r²SCAN predicts that Ca2Ni7P4 [Pmn2_1, no. 31] has a total magnetic moment per atom of 0.00 Bohr magnetons per atom.
r²SCAN predicts that the (001) surface plane of Ca5Rh2 [C2/c, no. 15] has a γ_surf of 0.75 J/m^2.
r²SCAN gives zincblende gallium(III) nitride [F-43m, no. 216] a computed band gap of 2.17 eV. Experimentally, it has a band gap of 3.28 eV (zincblende).
HSE predicts that nickel(II) tellurite [Pnma, no. 62] has a largest atom-resolved magnetic moment of 1.72 Bohr magnetons, a volume magnetization μ0M of 0.00 T and a lowest energy among non-FM spin configurations, referenced to FM of -21 meV per magnetic atom. When NiTeO3 (Pnma) is measured, the ordered moment is 1.88 μB (for Ni, along b, 2.5 K, neutron powder diffraction).
r²SCAN gives HfSbTe [Immm] a rigidity modulus of 54 GPa and a tensile modulus of 132 GPa.
r²SCAN predicts that the (110) surface plane of MgZnSnO4 [Imma, no. 74] has an ionization potential (IP) of 6.33 eV.
r2SCAN, Reuss's bound at 300 K predicts that Ba3Zr2O7 [I4/mmm, no. 139] has a r2SCAN Reuss-averaged bulk modulus at 300 K of 124.2 GPa.
Boltzmann equation in r2SCAN predicts that CuMn2(PO4)3 [P-1, no. 2] (remark: without scattering by spins) has a ratio of maximum to minimum directional lattice thermal conductivity at 300 K from the Boltzmann transport equation with the r2SCAN functional of 1.73, a smallest principal value of the lattice thermal conductivity tensor at 300 K from the Boltzmann transport equation with r²SCAN of 1.05 W/(m K) and an average lattice thermal conductivity at 300 K (r2SCAN) of 1.47 W/(m K).
phonons at Γ and the response to a field (r2SCAN) gives Sc2SeS2 [Immm, no. 71] a static permittivity entered in the AMSET transport calculation of 18.5 and a ħω_po of 43 meV.
r2SCAN+U predicts that iron(II) pyroborate [P-1, no. 2] has a total magnetic moment per atom of 0.00 Bohr magnetons per atom.
r2SCAN+rVV10 predicts that RbIF4 [I4/mcm, no. 140] has a formation energy of -2.09 eV/atom.
r²SCAN gives VIrBe4 [F-43m, no. 216] a total magnetic moment per atom of 0.32 Bohr magnetons per atom.
r²SCAN gives the (101) surface plane of Ti4WIr3 [I4/mmm, no. 139] a γ_surf of 2.68 J/m^2.
derived from displacements and Berry phases for the dielectric response (r2SCAN) predicts that Mg3IrO6 [R-3, no. 148] has a lowest IR-active phonon frequency of 119 1/cm.
r²SCAN predicts that CaMg2F6 [C2/m, no. 12] has a total magnetic moment per atom of 0.00 Bohr magnetons per atom.
r²SCAN gives MgFe2O4 [Fd-3m] a mean atomic volume of 10.8 A^3/atom. In experiments on it, the volume is 10.43 Å³/atom (diffraction).
r²SCAN predicts that NiAs-type AuSn has a rigidity modulus of 23 GPa and a tensile modulus of 64 GPa. In experiments on it, the Young's modulus is 87 GPa (δ, bulk specimen, nanoindentation).
r2SCAN+rVV10 gives CdGaSbSe [R3m, no. 160] a mean atomic volume of 28.4 A^3/atom.
r²SCAN gives the (411) surface plane of tetragonal pentavanadium trisilicide a γ_surf of 2.63 J/m^2.
HSE predicts that Ga2VO4 [Imma, no. 74] has a computed band gap of 0.47 eV.
r²SCAN predicts that the (100) surface of Cu3TaTe4 [P-43m] has a γ_surf of 0.40 J/m^2.
GGA-PBEsol gives YCo2Ge2 [I4/mmm] a formation energy of -0.68 eV/atom.
r²SCAN predicts that Ti2MnBe [Fm-3m, no. 225] has a bulk modulus B0 of 163 GPa.
r²SCAN predicts that Sc4Ga2O [Fd-3m, no. 227] has a bulk modulus B0 of 97 GPa.
HSE predicts that CaPbTi2O6 [P4/mmm, no. 123] has a mean atomic volume of 11.7 A^3/atom.
r²SCAN predicts that the (012) surface plane of ordered NiGe0.75Si0.25 [P2_1/m, no. 11] (spin-restricted) has an electron work function of 4.74 eV.
r2SCAN with the gap of HSE06, with independent particles predicts that Ba2SrTi2O7 [I4/mmm, no. 139] has an imaginary part of the film's refractive index at 633 nm of 0.00 and a refractive index n of the film at 633 nm of 2.21.
HSE gives stannic oxide [P3_121, no. 152] (remark: without LO-TO splitting) a highest phonon wavenumber at q = 0 (without LO–TO splitting) of 848 1/cm. In experiments on SnO2 (rutile, P42/mnm), the highest zone-centre phonon is 776 cm⁻¹ (single crystal, B2g, Raman).
r2SCAN+U gives holmium ferrite [Pnma, no. 62] (remark: 4f moments left out) a largest atom-resolved magnetic moment of 3.93 Bohr magnetons, a volume magnetization μ0M of 0.00 T and a lowest energy among non-FM spin configurations, referenced to FM of -205 meV per magnetic atom. In experiments on it, the ordered moment is 7.25 μB (for Ho, 1.25 K) and the saturation magnetisation is 0.0091 T (orthoferrite, weak net moment).
r²SCAN predicts that Gd2Cu2Sn [P4/mbm, no. 127] has a theoretical density of 8.67 g cm⁻³, a decomposition energy (negative if stable) of 63 meV/atom, a cohesion energy of 4.28 eV/atom and a N(EF) of 0.42 per eV per atom.
HSE gives alumotantite (aluminium tantalate) an ε_inf of 4.24, a lowest zone-centre optical mode frequency of 90 1/cm and a maximum phonon frequency ω_max at Γ (with NAC) of 879 1/cm.
derived from displacements and Berry phases for the dielectric response (r2SCAN+U) predicts that wolframite nickel(II) tungstate has an average polar-mode frequency ⟨ω⟩ of 304 1/cm.